First-principles data

DFT-PBE predicts that Al1 B1 Ga2 N4 (P3m1) (under 6 GPa) has a calculated bandgap of 3.3 eV.

DFT-PBEsol gives PbFCl-type BaFI (uniaxially strained by -2.25% along [110]) (remark: doubtful: it relaxed to a cell whose proportions differ from the given one's by over 8%) a calculated bandgap of 3.7 eV.

PBE0 gives ordered Mg₀.₅Cd₀.₅Te (I4̄2d) (uniaxially strained by +2% along [001]) a calculated bandgap of 3.0 eV.

DFT-PBEsol predicts that NaNbO3 (R3m) (+2.4% biaxial strain in the (0001) plane, other dimensions held) has a calculated bandgap of 2.4 eV. In experiments on unstrained NaNbO3 (Pbcm), the band gap is 3.78 eV (295 K, spectroscopic ellipsometry).

HSE06@PBE predicts that Ga2 In1 N4 Y1 (P2/m) (remark: doubtful: the step to a band edge, which was taken from another method's bands, may not hold here) has a calculated bandgap of 1.2 eV.

revPBE gives O2 Se1 Sn1 Ti1 (Pmm2) (under 20 GPa) a calculated bandgap of 0.0 eV.

GW (G₀W₀@PBE) gives tetragonal HfO₂ a calculated bandgap of 6.3 eV. Experimentally, HfO2 (phase not stated) has a band gap of 5.68 eV.

DFT-PBE gives Mo1 Se1 Te1 (P6̄m2) ([112̄0], [11̄00] shear strain component = +3.6%) a calculated bandgap of 0.3 eV.

GW (G₀W₀@PBEsol) gives beta-GaN (+2% (110) biaxial strain) a calculated bandgap of 2.5 eV. In experiments on unstrained GaN (cubic, F-43m), the band gap is 3.23 eV (300 K).

GFN1-xTB (tight binding) predicts that S3 Se1 Ti1 W1 (P3m1) (-0.75% (0001) biaxial strain) has a calculated bandgap of 0.0 eV.

HSEsol gives 1T-PtS₂ (same cell size and shape as PtSe₂) a calculated bandgap of 0.6 eV. In the lab, unstrained PtS2 (P-3m1) shows a band gap of 0.95 eV.

HSEsol predicts that Cu2 S1 (Pn3̄m) has a calculated bandgap of 2.6 eV. Experiment gives Cu2 S1 (P21/c) a band gap of 1.2 eV (indirect).

DFT-PBEsol predicts that Mn1 Pb1 S1 Te1 (R3m) (remark: not the ground state) has a calculated bandgap of 0.0 eV.

rev-vdW-DF2 gives Sn2SeTe (Amm2) (+3% biaxial strain in the (001) plane) a calculated bandgap of 0.4 eV.

HSE03 predicts that ordered Hf₀.₅Zr₀.₅Se₂ (Pc) (same cell size and shape as HfVSe₄) has a calculated bandgap of 0.7 eV.

LDA (VWN) predicts that Hf1 N8 Si5 (R3̄m) has a calculated bandgap of 1.7 eV.

HSE06@PBE gives a sheet of Ga1 Te1 a calculated bandgap of 2.2 eV.

HSE06@PBE gives C2 Hf1 Si1 (R3m) a calculated bandgap of 2.1 eV.

DFT-PBE gives ordered Hf₀.₅Zr₀.₅O₂ (P4̄m2) a calculated bandgap of 4.3 eV.

hybrid DFT (HSE06) predicts that a sheet of Br1 In2 Sb1 has a calculated bandgap of 1.5 eV.

HSEsol predicts that ordered Cd₀.₅Hg₀.₅Se (R3m) (-1% (0001) biaxial strain) has a calculated bandgap of 0.4 eV.

DFT-PBEsol gives Co3 Mo1 Pd2 Si3 (Amm2) a calculated bandgap of 0.0 eV.

DFT-PBE gives Cu6S3SeTe2 (P3m1) a calculated bandgap of 0.0 eV.

PBE0@PBE gives a sheet of ZrSe2 (-2.4% uniaxial strain along a shortest lattice vector) a calculated bandgap of 1.6 eV.